Calculated properties

HSE06@PBE predicts that Ba1 I3 K1 (P4/mbm) has a calculated smallest direct gap of 4.162 eV.

HSE06@PBE gives Zr2Si3C5 (P3m1) a calculated smallest direct gap of 1.699 eV.

DFT (PBEsol) predicts that S4 Se3 Zn7 (R3m) (ordering with R3m symmetry, 14% of pairs unlike) has a calculated smallest direct gap of 1.321 eV.

HSE06@PBE predicts that Mg1 O4 Zn3 (I-42m) ((100)-plane biaxial strain: +3%, cell clamped out of plane) has a calculated smallest direct gap of 2.757 eV. When Mg1 O4 Zn3 (alloy, P63mc) is measured, the band gap is 3.83 eV (film, optical absorption).

GW (G0W0 from PBEsol) gives cubic PbTiO3 (Pm-3m) (remark: doubtful: the step to a band edge, which was taken from another method's bands, may not hold here) a calculated smallest direct gap of 3.128 eV.

hybrid DFT (HSE06) gives Li2 Mo1 O6 Ti1 (Pmm2) a calculated smallest direct gap of 3.027 eV.

HSE06@PBE predicts that Cd1 O1 (P4_2/mnm) has a calculated smallest direct gap of 0.991 eV. In the lab, Cd1 O1 (phase not stated) shows a smallest direct gap of 2.28 eV (100 K, thermoreflectance).

PBE0@PBE gives Hf1 S2 (P6_3mc) a calculated smallest direct gap of 3.576 eV.

PBE0@PBE gives Ba1 O1 S1 Zn1 (Cmcm) ((100)-plane biaxial strain: +3.6%, cell clamped out of plane) a calculated smallest direct gap of 4.295 eV.

HSE06@PBE gives O6 Si2 Sn1 (C2) a calculated smallest direct gap of 5.257 eV.

PBEsol+U gives Mg1 O2 Zn1 (R-3m) a calculated smallest direct gap of 3.156 eV. In experiments on Mg1 O2 Zn1 (alloy, P63mc), the band gap is 4.5 eV (film).

PBE0 predicts that tetragonal ZrOS (P4/nmm) (-3% uniaxial strain along [110]) has a calculated smallest direct gap of 2.144 eV.

DFT (PBEsol) gives As2 O1 Sr4 (I4/mmm) (+3% [110] uniaxial strain, lateral dimensions fixed) a calculated smallest direct gap of 1.172 eV.

HSE06@PBE gives Li3 Sb1 Te4 (I-42m) a calculated smallest direct gap of 1.496 eV.

LDA (VWN) predicts that rock salt LiCl (Fm-3m) (under uniaxial strain of -0.8% in the [001] direction) has a calculated smallest direct gap of 6.244 eV. In the lab, unstrained LiCl (NaCl structure, Fm-3m) shows a band gap of 9.4 eV.

revPBE predicts that Bi2 O6 Pb1 Sn1 (R-3) has a calculated smallest direct gap of 1.897 eV.

DFT (PBEsol) predicts that Ba2 O6 Sn1 Ti1 (Fm-3m) (+2% (001) biaxial strain) has a calculated smallest direct gap of 2.474 eV.

revPBE predicts that a sheet of GeBi2Te4 has a calculated smallest direct gap of 0.629 eV.

HSE06@PBE predicts that O2 Te1 Y2 (I4/mmm) (+1% (001) biaxial strain) has a calculated smallest direct gap of 3.060 eV.

DFT (PBEsol) predicts that Al2 O6 Sr1 Ti1 (R32) (external pressure of 7.5 GPa) has a calculated smallest direct gap of 2.003 eV.

mBJ predicts that Cd1 Mg1 O6 Zn4 (Cm) has a calculated smallest direct gap of 2.392 eV.

DFT (PBE) predicts that Bi2 O8 Sb1 V1 (I-4) has a calculated smallest direct gap of 2.416 eV.

GW (G0W0 from PBEsol) predicts that Al1 In1 N2 (P3m1) (+0.5% (0001) biaxial strain) has a calculated smallest direct gap of 1.946 eV. Experiment gives Al0.5In0.5N (alloy, wurtzite, P63mc) an optical gap of 2.56 eV (film, sputtered on sapphire, degenerate n-type 10^20-10^21 cm-3, Burstein-Moss shifted).

DFT (PBE) predicts that RbKNb2O6 (P4/mmm) has a calculated smallest direct gap of 1.510 eV.

DFT (PBEsol) predicts that Ga5 In1 N6 (Cm) ((001)-plane biaxial strain: +4.5%, cell clamped out of plane) has a calculated smallest direct gap of 0.736 eV.

WC predicts that Ba1 Br1 F1 (F-43m) (external pressure of 4 GPa) has a calculated smallest direct gap of 5.855 eV. Measurements on Ba1 Br1 F1 (P4/nmm) at ambient pressure find a band gap of 8.3 eV (excitation spectrum threshold).

DFT (LDA) gives In4 S1 Se3 (Cm) a calculated smallest direct gap of 0.158 eV.

hybrid DFT (HSE06) predicts that Al1 N3 Sc2 (P-3m1) (under uniaxial strain of +2% in the [1-100] direction) has a calculated smallest direct gap of 3.074 eV.

DFT (PBEsol) predicts that SiO2 (Cc) (-4.5% uniaxial strain along [100]) has a calculated smallest direct gap of 5.604 eV. As measured, unstrained SiO2 (P42/mnm) has an optical gap of 8.75 eV (single crystal, 290 K, optical absorption threshold).

HSE06@PBE gives Cd1 Mg3 S4 (P-6m2) a calculated smallest direct gap of 2.974 eV.

hybrid DFT (HSE06) gives Cd5 S3 Se3 Zn1 (P3m1) a calculated smallest direct gap of 1.681 eV.

PBE+D3(BJ) gives S1 Se1 W1 (P-6m2) (under uniaxial strain of -1.5% in the [11-20] direction) a calculated smallest direct gap of 1.620 eV. Measurements on S1 Se1 W1 (alloy, P63/mmc) find an optical gap of 1.77 eV (1 layer, micro-photoluminescence peak).